[r2SCAN] α-silicon nitride, ε_biax = +4.5% in the (11-20) plane: perpendicular strain ε⊥ along the (11-20) normal = -2.630 %
[r2SCAN] MgBe3H4F4 (space group C2): total (electronic + ionic) dielectric constant = 3.8
[optB88-vdW] Ti2TaAl3 (space group Cmmm): volume = 16.3 A^3/atom
[SevenNet-0 (machine-learned potential)] Hf3C2F (space group P-3m1), using the Hf3C2N cell parameters: lowest optical-branch frequency at the BZ center (negative for an imaginary mode) = 82.23 cm^-1
[r2SCAN] ScBiO4 (space group P2/c) (remark: without LO-TO splitting): highest-frequency Γ mode without LO–TO splitting = 674 cm^-1
[r2SCAN] CuAg2C3N3S3 (space group Cm), ε_biax = +1.2% in the (001) plane: total (electronic + ionic) dielectric constant = 6.4
[PBEsol] SrNiF6 (space group R-3) (remark: doubtful): lattice parameter a = 5.119 Å, lattice parameter c = 14.23 Å
[PET-OMat-S (machine-learned potential)] K2HgSiSe4 (space group I-42m): volume = 28.9 A^3/atom
[PBEsol] TiRuTe (space group F-43m), using the TiFeTe cell parameters (remark: without LO-TO splitting): highest-frequency Γ mode without LO–TO splitting = 305 cm^-1
[PET-OMat-S (machine-learned potential)] Au2AgNiIn2 (space group C2), ε_biax = +1% in the (010) plane (remark: without LO-TO splitting): highest-frequency Γ mode without LO–TO splitting = 202 cm^-1
[HSE06] InAl3AsSb3 (space group R3m): isotropic aggregate VS = 2.650 km s⁻¹, ΘD (elastic) = 285.6 K
[LDA] MgYCu4 (space group F-43m): E_f = -0.25 eV per atom
[r2SCAN] Cu2InGaTe4 (space group I-42m), ε_biax = +1.5% in the (001) plane: lowest optical-branch frequency at the BZ center (negative for an imaginary mode) = 51.85 cm^-1
[PBEsol] NaCu2PSe4 (space group I-42m) (remark: doubtful): direction-averaged optical dielectric constant = 10.03, static refractive index n(0) averaged over directions = 3.166
[TASK] In3GaSe2S2 (space group R3m), P = 3 GPa: calculated min. direct gap = 1.820 eV
[r2SCAN] Rb2AuAgSe2 (space group C2/m): density ρ = 4.852 g/cc, avg. NN distance rNN = 2.793 Å, lattice parameter a = 15.59 Å, b-axis lattice constant = 5.026 Å, lattice parameter c = 5.538 Å, conventional unit cell angle β = 90.61 degrees
[PET-MAD-S 1.6 (machine-learned potential)] In3GaAs3Sb (space group Pm): E_f = -0.32 eV per atom
[r2SCAN] Ba4PI4Br (space group C2/m), ε_biax = -1.6% in the (100) plane: maximum first-shell bond length around iodine = 3.630 Å, perpendicular strain ε⊥ along the (100) normal = 0.623 %
[HSE06] RuSi (space group Cmcm), on the lattice of PtSi: calculated energy band gap = 0.00 eV [measured: unstrained RuSi (P213): band gap 0.26 eV (electrical transport)]
[r2SCAN] YAl3N4 (space group Pmm2): volume = 12.0 A^3/atom
[optPBE-vdW] Pt3SSe5 (space group P3m1): volume = 22.0 A^3/atom
[HSE06] low-pressure magnesium boron nitride: calculated energy band gap = 2.59 eV
[LDA] lithium nitride (space group Pm-3m): volume = 14.3 A^3/atom [measured: Li3N (P6/mmm): volume 11.36 Å³/atom (diffraction)]
[HSE06] Cs2K2BeBi2 (space group R3m): volume = 48.6 A^3/atom
[vdW-DF-C09] Ba2Sr2O3 (space group Cmm2): compression modulus = 45 GPa
[PET-OMat-S (machine-learned potential)] Ca2Pd3Au (space group R-3m) (remark: without LO-TO splitting): highest-frequency Γ mode without LO–TO splitting = 225 cm^-1
[SCAN+rVV10] CsRbTe2 (space group Pmc2_1): E_f = -1.01 eV per atom
[r2SCAN] Nb2MoO8 (space group P1), +2.4% biaxial strain in the (001) plane: volume = 14.5 A^3/atom
[mBEEF] mercurous fluoride (space group I4/mmm), P = 8 GPa: calculated min. direct gap = 2.759 eV
[RS-DDH] Zn3MoO6 (space group R3): calculated min. direct gap = 3.413 eV
[r2SCAN] GaAl7N8 (space group P3m1) (remark: without LO-TO splitting): highest-frequency Γ mode without LO–TO splitting = 884 cm^-1
[HSE06] ScAuO2 (space group R-3m): calculated min. direct gap = 3.029 eV